Computed values

Pb$_4$SSe$_3$ [P4/mmm]
functional: PBE
computed energy gap: 0.38 eV

MgAl2S4 [Fd-3m]
functional: HSE03
computed energy gap: 3.28 eV
expt.: MgAl2S4 (Pnma): band gap = 4.33 eV (single crystal, 13 K, optical absorption)

BaCaHf$_2$O$_6$ [P4/mmm]
functional: PBE
computed energy gap: 3.68 eV

In2ScAlN4 [Pm]
functional: r2SCAN+rVV10
computed energy gap: 1.36 eV

InLi$_2$Pb [Cmcm]
functional: PBE
computed energy gap: 0.00 eV

Al$_4$AsP$_3$ [Amm2], uniaxial [010] strain of +1.2%
functional: r2SCAN
computed energy gap: 1.68 eV

Na2Zn3GeAs4 [C222]
functional: PBEsol
computed energy gap: 0.00 eV

Ge$_3$Mg$_2$O$_8$ [P6$_3$mc]
functional: PBE0
computed energy gap: 5.10 eV

AgAl$_4$Ni$_2$Rh [P4/mmm]
functional: LDA
computed energy gap: 0.00 eV

potassium hexafluoromolybdate(III) (K$_3$MoF$_6$) [Fm-3m], 15 GPa
functional: HSE06@PBE
computed energy gap: 3.37 eV

C$_2$Li$_3$NaO$_6$ [C2/m], 12 GPa
functional: HSE06@PBE
computed energy gap: 6.39 eV

GaInAs2 [P3m1]
functional: revPBE
computed energy gap: 0.00 eV
expt.: Ga0.5In0.5As (alloy, F-43m): band gap = 0.81 eV

InP3O9 [Cc], +0.8% biaxial strain in the (001) plane
functional: PBE0@PBE
computed energy gap: 7.00 eV
expt.: unstrained InP3O9 (phase not stated): band gap = 5.6 eV

AlCoO$_6$Y$_2$ [P-6m2]
functional: r2SCAN
remark: not the ground state
computed energy gap: 0.00 eV

In2Ga3Sb5 [I-4m2], +1.6% biaxial strain in the (001) plane
functional: PBEsol
computed energy gap: 0.00 eV
expt.: unstrained Ga0.6In0.4Sb (alloy, F-43m): band gap = 0.4 eV (polycrystal, 300 K, electrical and optical)

SnGe [I212121]
functional: LDA
computed energy gap: 0.00 eV

Au$_6$KRbS$_4$ [Cm]
functional: LDA
computed energy gap: 1.12 eV

Mo$_3$SeTe$_7$W, atomically thin sheet
functional: PBEsol
computed energy gap: 0.00 eV

GeO$_4$Ti [F-43m]
functional: LDA
computed energy gap: 4.53 eV

4Hc-tantalum(IV) selenide [P6$_3$mc]
functional: LDA
computed energy gap: 0.00 eV
expt.: TaSe2 (P63/mmc): band gap = 0 eV (a metal, no gap)

Te$_8$Ti$_3$W [P-6m2]
functional: HSE06
computed energy gap: 0.17 eV

MgSnO3 [Pm-3m]
functional: GW (G0W0@PBE)
computed energy gap: 2.24 eV
expt.: MgSnO3 (phase not stated): optical gap = 3.38 eV (film, direct allowed, spray-deposited from 1:1 Mg:Sn solution, annealed at 500 C, Tauc plot)

As$_2$Mg$_4$Se [P-6m2]
functional: PBEsol
computed energy gap: 0.56 eV

NbO$_5$Ta [Pm], 4 GPa
functional: GW (G0W0@PBE)
computed energy gap: 3.46 eV